Calculations on AlPd<sub>3</sub> (Pm-3m) with GGA-PBE yield a volume of 14.9 Å³ per atom.

With EAM (force field), we obtain for hexagonal close-packed Ti a volume of 17.9 Å³ per atom. In experiments on Ti (P63/mmc), the volume is 17.64 Å³/atom (diffraction).

With r²SCANh, we obtain for AlBiO<sub>6</sub>Sc<sub>2</sub> (R3) ([11-20]–[0001] shear strain: +4.5%) a theoretical lowest direct bandgap of 3.634 eV.

Calculations on β-MoB (Cmcm) with GGA-PBEsol yield a density of electronic states g(E) within roughly 0.2 eV on either side of the Fermi level of 0.462 states/eV per atom and an avg. Fermi velocity v<sub>F</sub> of 5.721 10⁵ m/s.

Calculations on GaIn (Aem2) (ε_[001] = -1.2%, uniaxial) with r²SCAN yield a distance from In to its farthest first-shell neighbor of 3.157 angstrom and a mean ε<sub>trans</sub> of 0.381 %.

With GGA-PBEsol, we obtain for AlNi<sub>2</sub> (P-3m1) (ε_[11-20] = +4.5%, uniaxial) a volume of 11.3 Å³ per atom.

Calculations on Mg<sub>3</sub>SSe<sub>2</sub> (P3m1) (ε_[11-20] = -1%, uniaxial) with GGA-PBE yield a low-frequency dielectric constant of 7.1.

With r²SCAN, we obtain for AlGaMgSe<sub>4</sub> (I-4) (under 2 GPa) a volume change of -4.659 %.